DFT results

Compound; Space group; Theory; net magnetization [μB per atom]; experiment
TiAgIn2; P4/mmm; DFT (r2SCAN); 0.0; -
monoclinic KAgMnBr5; C2/c; r2SCAN+U+rVV10; 0.0; -
hexagonal Pu3PtIn3Ge2; P-62m; DFT (r2SCAN); 1.9; -
monoclinic Tl2BaMoBr8; P2/m; r2SCAN+U+rVV10; 0.2; -
tetragonal Fe2Al; I4_1/amd; DFT (r2SCAN); 1.7; -
Gd(OH)Se; P21/m; DFT (r2SCAN); 0.0; -
monoclinic VMnFe4; P2/c; DFT (r2SCAN); 1.9; -
monoclinic FePd2Se6; C2/m; r2SCAN+rVV10; 0.0; -
6H-BaRuO3; P6_3/mmc; DFT (r2SCAN); 0.4; BaRuO3 (3C cubic perovskite, Pm-3m): saturation moment per atom 0.16 μB
trigonal KRuTeO6; P312; DFT (r2SCAN); 0.0; -
hexagonal GdAgGe; P-62m; DFT (r2SCAN); 0.0; -
CsZnNpSe3; Cmcm; r2SCAN+rVV10; 0.7; -
orthorhombic Zr3Ti2Zn3; Immm; DFT (r2SCAN); 0.2; -
tetragonal SrNi2V2O8; I4_1cd; r2SCAN+U; 0.0; -
hexagonal TiNiAs; P-62m; DFT (r2SCAN); 0.0; -
cubic Pd2NiGa; Fm-3m; DFT (r2SCAN); 0.0; -
cubic VPd12; Im-3; DFT (r2SCAN); 0.0; -
NaRuO4; I41/a; DFT (r2SCAN); 0.0; -
tetragonal AgCuF3; P4/mmm; r2SCAN+U; 0.0; -
rhombohedral YTiP2; R-3m; DFT (r2SCAN); 0.0; -
orthorhombic U3Fe2Ge7; Cmmm; DFT (r2SCAN); 0.4; net moment 0.275 μB/atom (at 2 K, by magnetisation measurements, on a single crystal)
triclinic C16H14MnN3O4; P-1; r2SCAN+rVV10; 0.0; -
monoclinic ZrCr5P3; P2_1/m; DFT (r2SCAN); 0.0; -
NbFe4Rh; F-43m; DFT (r2SCAN); 1.7; -
rhombohedral Ni6Sb; R-3m; DFT (r2SCAN); 0.0; -
monoclinic CaTcCl6; C2/m; r2SCAN+rVV10; 0.0; -
Ti2FeCoSb2; R3m; DFT (r2SCAN); 0.2; -
TaWSe4; P-6m2; r2SCAN+rVV10; 0.1; -
tetragonal SrCoRhAs2; I-4m2; DFT (r2SCAN); 0.0; -
orthorhombic Eu3Pd2Sn2; Pbcm; DFT (r2SCAN); 0.0; -
cubic Rb2Mn2(SO4)3; P2_13; r2SCAN+U; 0.0; -
tetragonal ScZr2Mn; I4/mmm; DFT (r2SCAN); 0.0; -